First-principles data

| Compound | Space group | Case | measured | Functional | Remark | Result |
|---|---|---|---|---|---|---|
| Cd2ZnSeTe2 | P3m1, trigonal | - | - | PET-OMAD-S (machine-learned potential) | - | bulk modulus B_0 45 GPa |
| NaYF4 | R-3m, rhombohedral | - | - | GGA-PBEsol | without LO-TO splitting | maximum zone-center phonon frequency (no LO-TO splitting) 454 1/cm |
| Na4SiCO6 | C2, monoclinic | - | - | HSE03 | - | theoretical E_g (direct) 4.362 eV |
| NbPCl | P-6m2 | at 6 GPa | - | r²SCAN | - | density of electronic states g(E) within roughly 0.4 eV on either side of the Fermi level 0.551 states/eV per atom |
| Li2BaTa2O7 | I4/mmm, tetragonal | - | - | vdW-DF-cx | - | theoretical E_g (direct) 2.500 eV |
| Sn3Ge | P-4m2 | - | - | PET-OMAD-S (machine-learned potential) | - | atomic volume 31.6 Å³ per atom |
| CuAgB2C2 | P-3m1, trigonal | - | - | PET-OMat-S (machine-learned potential) | doubtful: it relaxed to a cell whose proportions differ from the given one's by over 8% | lowest ω_opt(Γ) (< 0 if imaginary) -125.7 1/cm |
| Ca4AlBi | P4mm, tetragonal | - | - | WC | - | density of electronic states g(E) within roughly 0.2 eV on either side of the Fermi level 0.729 states/eV per atom |
| MnFeNi6 | P4/mmm, tetragonal | - | - | GGA-PBE | - | atomic volume 11.3 Å³ per atom |
| ordered W0.25Mo0.75Se0.25Te1.75 | Pm, monoclinic | uniaxial strain ε = -0.5% along [100] | - | GGA-PBEsol | - | density of electronic states g(E) within roughly 0.4 eV on either side of the Fermi level 0.342 states/eV per atom |
| AlN | F-43m, cubic | keeping the GaN lattice | AlN (F-43m): smallest direct gap = 5.93 eV (film, spectroscopic ellipsometry) | LAK | - | theoretical E_g (direct) 4.220 eV |
| ScAlP2 | P4/mmm, tetragonal | - | - | GGA-PBEsol | - | ΔH_f -0.86 eV/atom |
| HfZr5N6 | C2/m, monoclinic | under biaxial strain of +1.5% in the (010) plane | - | r²SCAN | - | atomic volume 12.2 Å³ per atom |
| Ga2AlN3 | P6_3mc, hexagonal | shear strain of +2.25% between the [0001] and [11-20] directions | - | GGA-PBEsol | - | average nearest-neighbor distance ⟨d_NN⟩ 1.916 angstrom; smallest first-neighbour distance of aluminum 1.897 angstrom; maximum distance from Al to its first-shell neighbors 1.917 angstrom |
| BaPbHf2O6 | P4/mmm | -1.6% biaxial strain in the (001) plane | - | vdW-DF | doubtful | harmonic average of the effective mass of holes over crystal directions 1.553 m_e |
| 3C-SiC | F-43m, cubic | - | - | GGA-PBE | - | energy per atom referenced to the Imm2 structure -600.2 meV/atom |
| GeSi2O6 | C222, orthorhombic | uniaxial strain ε = +3% along [001] | - | DFT-LDA | - | atomic volume 14.4 Å³ per atom |
| ScBi2AlO6 | R3, rhombohedral | under biaxial strain of +2% in the (0001) plane | - | GGA-PBE | doubtful | harmonic average of the effective mass of holes over crystal directions 2.404 m_e |
| NaYAsBr | P4/mmm, tetragonal | under biaxial strain of -1% in the (001) plane | - | GGA-PBEsol | without LO-TO splitting | maximum zone-center phonon frequency (no LO-TO splitting) 199 1/cm |
| ordered Ge2Sn0.5Si0.5N4 | R3m, rhombohedral | under biaxial strain of -0.5% in the (0001) plane | - | r²SCAN | - | effective mass of electrons 0.39 m_e |
| TiNiSi | F-43m, cubic | - | TiNiSi (Pnma): volume = 13.19 Å³/atom (diffraction) | PBE+SOC | - | atomic volume 14.5 Å³ per atom |
| ScAg2 | I4/mmm, tetragonal | - | - | PET-OMat-S (machine-learned potential) | - | atomic volume 19.0 Å³ per atom |
| GeSe | - | nanosheet, isotropic in-plane strain of +1.5% | - | r²SCAN+rVV10 | - | CBM depth below vacuum 3.51 eV |
| PdCo2Si6 | P-3m1, trigonal | - | - | PET-OMat-S (machine-learned potential) | - | second-order elastic constant C44 55.53 GPa; ν_VRH 0.352; longitudinal acoustic velocity (polycrystalline average) 6.209 km/s; aggregate shear-wave velocity V_S 2.966 km/s; Debye temperature from elastic constants 413.5 K |
| ordered Sn0.5Si0.5O2 | F222, orthorhombic | under biaxial strain of -1% in the (001) plane | - | GGA-PBE | - | a 5.128 angstrom; unit-cell parameter b 10.06 angstrom; unit-cell parameter c 16.44 angstrom; volumetric mass density 3.301 g cm⁻³; average nearest-neighbor distance ⟨d_NN⟩ 1.735 angstrom; smallest first-neighbour distance of oxygen 1.623 angstrom |
| wurtzite InSb | P63mc | +1.5% uniaxial strain along [1-100], other dimensions held | - | r²SCAN | - | average nearest-neighbor distance ⟨d_NN⟩ 2.851 angstrom; smallest first-neighbour distance of indium 2.851 angstrom; maximum distance from In to its first-shell neighbors 2.858 angstrom |
| θ-Al2O3 | C2/m | - | a = 11.795, b = 2.91, c = 5.621 Å (powder, diffraction structure refinement, on the paper's own axes), density = 3.69 g/cm³ (θ) | GGA-PBE | - | a 11.94 angstrom; unit-cell parameter b 2.941 angstrom; unit-cell parameter c 5.671 angstrom; volumetric mass density 3.507 g cm⁻³; average nearest-neighbor distance ⟨d_NN⟩ 1.803 angstrom; conventional unit cell angle β 104.0 ° |
| Na5InSe2S2 | P2_1, monoclinic | uniaxial strain ε = -0.5% along [001] | - | GGA-PBEsol | - | atomic volume 24.5 Å³ per atom |
| ordered W0.5Mo0.5O3 | Pm, monoclinic | - | - | GLLB-SC | - | theoretical E_g (direct) 3.703 eV |
| Y3Sc2AlN6 | P3m1, trigonal | uniaxial strain ε = +1.2% along [11-20] | - | GGA-PBE | - | a 3.301 angstrom; unit-cell parameter c 16.00 angstrom; volumetric mass density 5.100 g cm⁻³; average nearest-neighbor distance ⟨d_NN⟩ 2.289 angstrom; smallest first-neighbour distance of scandium 2.287 angstrom; maximum distance from Sc to its first-shell neighbors 2.318 angstrom |
| Ti3Cr3C2N4 | P3m1 | - | - | TPSS | doubtful | density of electronic states g(E) within roughly 0.4 eV on either side of the Fermi level 0.397 states/eV per atom; largest on-site spin moment 2.033 μB |
| Mo3O5Se4 | Amm2, orthorhombic | - | - | r²SCAN | - | density of electronic states g(E) within roughly 0.4 eV on either side of the Fermi level 0.310 states/eV per atom |